Nb1 Se8 Sn2 Ti1 in P3m1 ((0001) in-plane biaxial strain of -3%, no out-of-plane cell relaxation) was studied in HSE06+D3(BJ), where its calculated energy gap equals 0.00 eV. Within DFT (LDA), C12H4I4Se2S4 in P-1 (remark: doubtful: the gap is so narrow that the bands may be crossed or inverted) is found to have a calculated energy gap of 0.12 eV. HfGeO4 (hafnium germanate) in C2/m (cell parameters taken from TiGeO4) was studied in GW (G0W0 from HSE06), where its calculated energy gap equals 6.52 eV. C2H10N2O5 in P21212 (+2.4% biaxial strain in the (100) plane) was studied in optB86b-vdW, where its calculated energy gap equals 3.43 eV. Within hybrid DFT (HSE06), Ba6 Ge1 O2 Si1 in I-42m ([110] axis strained by +3%, remaining dimensions unchanged) is found to have a calculated energy gap of 0.33 eV. As1 Co4 O4 P3 in Cm was studied in hybrid DFT (HSE06), where its calculated energy gap equals 2.22 eV. Mg2 Mn1 Se3 in Imm2 (at a pressure of 4 GPa) was studied in PBEsol+DMFT, where its calculated energy gap equals 2.81 eV. Within DFT (LDA), O8 Pb1 Zn7 in P3m1 is found to have a calculated energy gap of 1.21 eV. Ge1 Hf2 in I4/mcm (uniaxial strain ε = +0.5% along [001]) was studied in HSE12s+SOC, where its calculated energy gap equals 0.00 eV. In experiments on unstrained Ge1 Hf2 (I4/mcm), the band gap is 0 eV (metallic, no gap). ZnSnO3 (zinc metastannate) in R32 was studied in DFT (LDA), where its calculated energy gap equals 1.10 eV. When ZnSnO3 (phase not stated) is measured, the band gap is 3.5 eV (1e+20 carriers per cm³). Within DFT-PBEsol, Fe1 S4 W3 in P-1 is found to have a calculated energy gap of 0.00 eV. Within DFT (LDA), Co5 Pd2 W1 in Fmmm is found to have a calculated energy gap of 0.00 eV. Within DFT (LDA), Nb4 P5 in I4/m is found to have a calculated energy gap of 0.00 eV. Within HSE12, Ca1 In2 O6 Si1 in Cc is found to have a calculated energy gap of 4.20 eV. Within DFT-PBEsol, Cr1 Ir1 Lu2 O8 in Cmmm is found to have a calculated energy gap of 0.00 eV. Cu3 Ni1 Pt1 in Imm2 was studied in DFT-PBEsol, where its calculated energy gap equals 0.00 eV. Within hybrid DFT (HSE06), Al3 As5 Ga4 P2 in Imm2 is found to have a calculated energy gap of 2.09 eV. Within hybrid DFT (HSE06), B6AlPSb6 in Imm2 is found to have a calculated energy gap of 1.16 eV. Within DFT (LDA), C5 Nb4 Ta1 in I4/m is found to have a calculated energy gap of 0.00 eV. O1 Ta6 in C2/m (at a pressure of 9 GPa) was studied in hybrid DFT (HSE06), where its calculated energy gap equals 0.00 eV. Hf1 Te1 in P-6m2 was studied in hybrid DFT (HSE06), where its calculated energy gap equals 0.00 eV. Within DFT (LDA), Hg5 Se1 Te4 in I-4m2 (strained +3.6% in shear between [001] and [110]) is found to have a calculated energy gap of 0.00 eV. Se10 Sn3 W2 in C2/m was studied in rev-vdW-DF2, where its calculated energy gap equals 0.00 eV. Al4 Pt1 Ru2 in R-3m was studied in hybrid DFT (HSE06), where its calculated energy gap equals 0.00 eV. Within hybrid DFT (HSE06), AuRh7 in Fm-3m (-1.2% uniaxial strain along [110]) is found to have a calculated energy gap of 0.00 eV. Within DFT (r2SCAN), Cu3 F1 S3 Te1 in R3m is found to have a calculated energy gap of 0.61 eV. Within PBE0, Hf1 O14 Y4 Zr3 in R-3m (cell parameters taken from Y4HfTi3O14) is found to have a calculated energy gap of 5.06 eV. C1 Cr1 Ga1 V1 in P-3m1 was studied in PBEsol+DMFT, where its calculated energy gap equals 0.00 eV. Within hybrid DFT (HSE06), N2 Ta1 Y1 in P3m1 (P3m1 chemical order, 38% hetero-pairs) is found to have a calculated energy gap of 0.00 eV. Al1 B2 La1 O6 in R-3 was studied in DFT-PBEsol, where its calculated energy gap equals 4.79 eV. In7 Pb5 in Pmm2 ((001) in-plane biaxial strain of +2.25%, no out-of-plane cell relaxation) was studied in hybrid DFT (HSE06), where its calculated energy gap equals 0.00 eV. Within hybrid DFT (HSE06), Mg2 S3 Te1 Zn2 in Cm is found to have a calculated energy gap of 2.50 eV.